Y6Sb5Se (C2/m), arsenic substitutional on antimony (As_{Sb}) (site 2 of 3), 1 in 15 / r²SCAN / lattice constant a 7.508 Å / lattice constant b 12.98 Å / lattice constant c 7.491 Å / mean distance from the doped site to its 6 nearest neighbours 2.962 Å / change in volume per atom -0.972 %
Ga2AuPdCa, slab cut parallel to the (100) plane, about 8 Å thick (on the ordered crystal's own axes) / PBEsol / lattice constant a 4.178 Å / lattice constant b 10.89 Å / mean distance to the nearest neighbour 2.631 Å / height between the outermost atoms 6.657 Å
CoRuMoTi3 (P4mm) / r²SCAN / lattice constant a 3.062 Å / lattice constant c 9.188 Å
GeS2 (germanium disulphide) (I-42d), tellurium substitutional on sulfur (Te_{S}), 3.12% Te / HSE06 / lattice constant a 5.769 Å / lattice constant c 9.047 Å / mean distance from the doped site to its 2 nearest neighbours 2.537 Å / change in volume per atom 1.676 %
Hg2Cd3Se2Te3 (Cm) / r²SCAN / lattice constant a 15.02 Å / lattice constant b 4.544 Å / lattice constant c 11.07 Å
stannite CZGeSe, silicon substitutional on zinc (Si_{Zn}), 1 in 4 / r²SCAN / lattice constant a 5.641 Å / lattice constant c 11.09 Å / mean distance from the doped site to its 4 nearest neighbours 2.310 Å / change in volume per atom 1.273 %
Cd7Se3Te4 (R3m), arsenic substitutional on selenium (As_{Se}) (site 1 of 3), 1 in 9 / r²SCAN / lattice constant a 4.500 Å / lattice constant c 77.42 Å / mean distance from the doped site to its 4 nearest neighbours 2.604 Å / change in volume per atom -0.265 %
La2AuCu2 (P4/mbm), Co substituting for Cu, 1 in 12 / r²SCAN / lattice constant a 7.584 Å / lattice constant c 3.919 Å / mean distance from the doped site to its nearest neighbour 2.521 Å / change in volume per atom -1.059 %
MgCN2 (magnesium carbodiimide) (P63/mmc) / HSE06 / lattice constant a 3.274 Å / lattice constant c 9.399 Å / density 2.449 g/cm³ / mean distance to the nearest neighbour 1.465 Å / shortest distance between two atoms 1.219 Å
W2SSeTe2 (P3m1) / r2SCAN+rVV10 / lattice constant a 3.386 Å / lattice constant c 13.57 Å
SnGe3Si6 (Imm2), phosphorus substitutional on silicon (P_{Si}) (site 1 of 6), 1 in 18 / r²SCAN / lattice constant a 3.953 Å / lattice constant b 3.963 Å / lattice constant c 28.06 Å / mean distance from the doped site to its 4 nearest neighbours 2.370 Å / change in volume per atom -0.709 %
Ag4SbSe4 (C2/m) / PBEsol / lattice constant a 12.98 Å / lattice constant b 3.948 Å / lattice constant c 10.31 Å / density 6.954 g/cm³ / mean distance to the nearest neighbour 2.612 Å / β of the conventional cell 128.2 °
CuAg2AsO4 (P1), sulfur substitutional on oxygen (S_{O}) (site 3 of 4), 1 in 16 / r²SCAN / lattice constant a 5.096 Å / lattice constant b 5.069 Å / lattice constant c 5.415 Å / mean distance from the doped site to its nearest neighbour 2.168 Å / change in volume per atom 3.129 %
InAl4PAs4 (Imm2), Si substituting for Al (site 2 of 4), 1 in 20 / r²SCAN / lattice constant a 4.033 Å / lattice constant b 4.035 Å / lattice constant c 28.58 Å / mean distance from the doped site to its 4 nearest neighbours 2.393 Å / change in volume per atom -0.594 %
Zr2MoGe6 (C222) / r²SCAN / lattice constant a 5.027 Å / lattice constant b 8.812 Å / lattice constant c 6.903 Å
Cu2CaO3 (Pmmn) / r²SCAN / lattice constant a 4.053 Å / lattice constant b 10.23 Å / lattice constant c 3.518 Å / density 4.899 g/cm³ / mean distance to the nearest neighbour 1.930 Å / shortest distance between two atoms 1.856 Å; vs observed: a = 9.946, b = 4.079, c = 3.46 Å (on the paper's own axes)